crystal; symmetry; expt.; method; Reuss bulk modulus at 300 K by PBEsol [GPa]
Ir4Zn3Ge; Im-3m; -; PBEsol, Reuss's bound at 300 K; 235.5
Hf2SnC MAX phase; -; bulk modulus 169 GPa (211 MAX phase, hexagonal, powder, 300 K, high-pressure energy-dispersive XRD in DAC); PBEsol, Reuss's bound at 300 K; 144.1